First-principles data

trigonal CdS4Se2Zn5 (P3m1), applied [11-20]–[1-100] shear of +2.25%
functional: HSE06 hybrid DFT
calculated bandgap energy: 1.78 eV

orthorhombic Nb5Ag intermetallic (Cmmm), -3% [100] uniaxial strain
functional: r²SCAN+D3(BJ)
calculated bandgap energy: 0.00 eV

zincblende GeSi (F-43m)
functional: DFT (PBEsol)
calculated bandgap energy: 0.46 eV
expt.: Si0.5Ge0.5 (alloy, amorphous): optical gap 1.43 eV (film, hydrogenated a-Si,Ge:H, about 50 at.% Ge, magnetron sputtered, Tauc plot)

L10 MnPd (P4/mmm)
functional: HSE06 hybrid DFT
calculated bandgap energy: 0.00 eV

hexagonal diamond Si (P63/mmc)
functional: GFN1-xTB (tight binding)
calculated bandgap energy: 0.47 eV
expt.: optical gap 1.2 eV (4H, single crystal)

rhombohedral yttrium aluminum nitride (Y3AlN4) (R3m)
functional: r2SCAN meta-GGA
calculated bandgap energy: 1.94 eV

tetragonal strontium copper oxide (SrCu2O2) (I41/amd), uniaxial [001] strain of +2%, laterally clamped
functional: r²SCAN+D4
calculated bandgap energy: 2.10 eV
expt.: unstrained SrCu2O2 (tetragonal, I41/amd): band gap 3.3 eV (direct)

tetragonal Ag2CdGeS4 (I-4), (001)-plane biaxial strain: +2.25%
functional: LMBJ
calculated bandgap energy: 1.97 eV
expt.: unstrained Ag2CdGeS4 (Pna21): optical gap 2.32 eV (at an unstated temperature, by diffuse reflectance spectroscopy)

hexagonal strontium oxide (SrO) (P63/mmc), P63/mmc before relaxation
functional: GW (G₀W₀@r²SCAN)
calculated bandgap energy: 4.18 eV
expt.: SrO (Fm-3m): band gap 5.7 eV

triclinic Sb2Se3Si2Te3 (P1)
functional: DD-r²SCANH
calculated bandgap energy: 1.12 eV

tetragonal magnesium zinc selenide (MgZnSe2) (P-4m2)
functional: HSE06 hybrid DFT
calculated bandgap energy: 2.88 eV

rhombohedral magnesium cadmium zinc sulfide (MgCd3Zn3S7) (R3m), in the MgCd3Zn3Se7 lattice
functional: HSE06 hybrid DFT
calculated bandgap energy: 2.18 eV

tetragonal nickel phosphide (Ni2P) (I4/mcm), 8 GPa
functional: HSE06 hybrid DFT
calculated bandgap energy: 0.00 eV
expt.: Ni2P (P-62m) at ambient pressure: band gap 0 eV (metallic, no gap)

LaCo2Ga5 (Immm)
functional: HSE06 hybrid DFT
calculated bandgap energy: 0.00 eV

CuAuIn2Te4 (I-4)
functional: DFT-LDA
calculated bandgap energy: 0.00 eV

orthorhombic AsCa2MgP (Cmc21), (010)-plane biaxial strain: +0.8%
functional: TPSS
calculated bandgap energy: 1.41 eV